First-principles data

SrAu5 in F-43m | r2SCAN meta-GGA | formation energy: -0.46 eV/atom
TiV2Ru in Immm, orthorhombic | r²SCAN+rVV10 | volume: 13.8 Å³/atom
LiTaRuSn in F-43m, cubic | DFT (PBEsol) | bulk modulus: 175 GPa
Y2HfC3 in I4/mmm, tetragonal | DFT (PBEsol) (remark: without LO-TO splitting) | highest zone-center phonon: 539 cm-1
Sr2Mn2SnGe in Imma | PET-OMat-S (machine-learned potential) (remark: not the ground state) | elastic Debye temperature: 229.4 K
Mg2La3In in Cmmm, orthorhombic | SG4 (remark: doubtful: the average over energy may be far from the value at the Fermi level itself, and can even change the other way) | density of states within about 0.2 eV of the Fermi level: 1.070 states/eV per atom
PtAg2In in I-4m2 | DFT (PBEsol) (remark: doubtful: it relaxed to a cell whose proportions differ from the given one's by over 8%) | density of states within about 0.2 eV of the Fermi level: 0.354 states/eV per atom | mean Fermi velocity: 9.505 10⁵ m/s | shear modulus (Hill average): 32.97 GPa | Young's modulus (Hill average): 91.85 GPa | elastic constant C11: 173.3 GPa | elastic constant C12: 115.2 GPa
cesium tantalate (CsTaO3) in Cmmm, orthorhombic | DFT (PBEsol) | electron effective mass: 0.46 m_e
CdB2SiO6 in R-3, rhombohedral | DFT (PBEsol) | lowest optical phonon at the zone centre (negative if imaginary): 150.7 cm⁻¹ | mean electronic relative permittivity: 3.513 | long-wavelength refractive index (mean over directions): 1.874 | birefringence (extraordinary less ordinary index): -0.101
Ge4SF6 in R3, rhombohedral | r²SCAN+D3(BJ) | electron effective mass: 0.92 m_e
Hf2N2S in P-3m1, trigonal, pressure: 2 GPa | r2SCAN meta-GGA | lattice constant a: 3.558 Å | lattice constant c: 6.371 Å | density: 9.915 g/cm³ | mean distance to the nearest neighbour: 2.239 Å | shortest distance from S to its first shell of neighbours: 2.789 Å | longest distance from S to its first shell of neighbours: 3.105 Å
BaSrCl4 in R-3m, rhombohedral | DFT (PBEsol) | static dielectric constant: 7.9
L10 TaIr, uniaxially strained by +1% along [100] | mBEEF | volume: 15.4 Å³/atom [lab value: unstrained TaIr (Pmma): volume = 15.47 Å³/atom (diffraction)]
NaCaAs in F-43m, cubic | DFT (PBEsol) | mean electronic relative permittivity: 6.550 | long-wavelength refractive index (mean over directions): 2.559 | birefringence (extraordinary less ordinary index): 0.000
InGa3BP5 in R3m | DFT (PBEsol) | formation energy: -0.18 eV/atom
Na2LiAlI4 in I4/mmm | WC | calculated band gap: 0.83 eV